Simulation summary

Within HSE03, A-type O₃Sc₂ is found to have a calculated band gap Eg of 4.85 eV. Experiment gives O3Sc2 (Ia-3) a band gap of 5.9 eV (single crystal).

AlAs₂Ga₂P (space group P3m1) (biaxially strained by +1% in the (0001) plane, cell otherwise fixed) was studied in HSE06@PBE, where its calculated band gap Eg equals 1.39 eV.

Within PBE, intermetallic K₄AgAuBi₂ (space group C2/m) (biaxial ε∥ = +1%, (100) plane) is found to have a calculated band gap Eg of 0.82 eV.

β-Br₄Ge (biaxially strained by +4.5% in the (001) plane, cell otherwise fixed) was studied in HSE06@PBE, where its calculated band gap Eg equals 4.20 eV.

SeTe₂Zn₃ (space group Cmc2₁) (biaxial ε∥ = +3%, (001) plane) was studied in PBE, where its calculated band gap Eg equals 0.85 eV.

Within GW (G0W0@PBE), gallium aluminum phosphide (GaAl₂P₃) (space group P3m1) is found to have a calculated band gap Eg of 2.23 eV.

Within GW (G0W0@PBE), O₄SiZr (space group F4̄3m) is found to have a calculated band gap Eg of 6.84 eV. In the lab, O4SiZr (I41/amd) shows a band gap of 7.1 eV (estimate from synchrotron-excited luminescence spectra).

zinc sulfide (ZnS) (space group P6₂22) was studied in LDA, where its calculated band gap Eg equals 1.29 eV. Experimentally, ZnS (sphalerite, F-43m) has a band gap of 3.6 eV.

phenacite-type Ge₃N₄ (biaxial ε∥ = -1%, (0001) plane) was studied in HSE06, where its calculated band gap Eg equals 3.43 eV.

AsGaInP (space group R3m) (biaxial ε∥ = +2%, (0001) plane) was studied in PBE (remark: doubtful: the gap is so narrow that the bands may be crossed or inverted), where its calculated band gap Eg equals 0.13 eV.

CaIn2 (space group P63/mmc) (+1.5% biaxial strain in the (10-10) plane, other dimensions held) was studied in PBEsol, where its calculated band gap Eg equals 0.00 eV.

cubic BaTiO3 (space group Pm-3m) (-1% uniaxial strain along [001]) was studied in GW (G0W0@PBE), where its calculated band gap Eg equals 3.09 eV. As measured, unstrained BaTiO3 (Pm-3m) has a band gap of 3.41 eV (thermal gap from high-temperature equilibrium conductivity (above 600 C), conductivity minimum vs PO2).

Within HSEsol, AuPAsI (space group Pmm2) is found to have a calculated band gap Eg of 0.00 eV.

Within PBEsol, intermetallic Sr₃Ga (space group Fm3̄m) is found to have a calculated band gap Eg of 0.00 eV.

intermetallic YFe₅ (space group P6/mmm) (biaxial ε∥ = -2%, (0001) plane) was studied in PW91, where its calculated band gap Eg equals 0.00 eV.

GeN₄Si₂ (space group Pm) (uniaxial strain ∥ [100]: +1.5%) was studied in LDA, where its calculated band gap Eg equals 3.41 eV.

Within rev-vdW-DF2, rock salt HLi (biaxial ε∥ = -1%, (001) plane) is found to have a calculated band gap Eg of 2.95 eV.

Within HSE06@PBE, 2H-WSe2 (space group P63/mmc) (+2.4% biaxial strain in the (0001) plane, other dimensions held) is found to have a calculated band gap Eg of 1.28 eV. In experiments on unstrained WSe2 (2H, P63/mmc), the band gap is 1.2 eV (bulk, indirect).

Within LDA+U, Pb2SSe (space group P3m1) (remark: doubtful) is found to have a calculated band gap Eg of 0.96 eV. Measurements on PbS0.5Se0.5 (alloy, Fm-3m) find a band gap of 0.33 eV (300 K).

Within mBJ, GeSe₂Sn (space group Pma2) is found to have a calculated band gap Eg of 0.67 eV.

An atomically thin sheet of molybdenum telluride (MoTe₂) was studied in HSE06, where its calculated band gap Eg equals 1.77 eV.

intermetallic HfAgGa₂ (space group P4/mmm) (biaxial ε∥ = +1.5%, (001) plane) was studied in PBE, where its calculated band gap Eg equals 0.00 eV.

gallium aluminum antimonide (GaAl₂Sb₃) (space group P3m1) was studied in r2SCAN, where its calculated band gap Eg equals 0.75 eV.

gallium aluminum phosphide (GaAl₄P₅) (space group Cm) (biaxially strained by +2% in the (001) plane, cell otherwise fixed) was studied in PBE0@PBE, where its calculated band gap Eg equals 2.83 eV.

GeO₄Si (space group F4̄3m) was studied in HSE06@PBE, where its calculated band gap Eg equals 6.00 eV.

α-Sc (under an applied pressure of 4.5 GPa) was studied in PBE, where its calculated band gap Eg equals 0.00 eV. In the lab, Sc (P63/mmc) at ambient pressure shows a band gap of 0 eV (a metal, no gap).

MnP-type PtSi (biaxially strained by -4.5% in the (001) plane, cell otherwise fixed) was studied in PBE, where its calculated band gap Eg equals 0.00 eV. Measurements on unstrained PtSi (B31, Pnma) find a band gap of 0 eV (a metal, no gap).

Within HSE06, lanthanum gallium oxide (LaGaO₃) (space group Imma) (uniaxial strain ∥ [001]: +1.5%) is found to have a calculated band gap Eg of 4.80 eV. In the lab, unstrained LaGaO3 (Pnma) shows a band gap of 4.4 eV.

AlAs₂In₂Sb (space group Imm2) (uniaxial strain ∥ [001]: +2.4%) was studied in r2SCAN, where its calculated band gap Eg equals 0.28 eV.

tin sulfide (SnS₂) (space group I4̄2d) (biaxial ε∥ = +2.4%, (001) plane) was studied in LDA, where its calculated band gap Eg equals 1.71 eV. Measurements on unstrained SnS2 (hexagonal, P-3m1) find a band gap of 2.3 eV.

Within LDA, lead bismuth niobium oxide (Pb₂BiNbO₆) (space group P4/mmm) (under an applied pressure of 2 GPa) is found to have a calculated band gap Eg of 0.00 eV.

Within PBE, intermetallic TiWAl (space group P6̄m2) (under an applied pressure of 2.5 GPa) is found to have a calculated band gap Eg of 0.00 eV.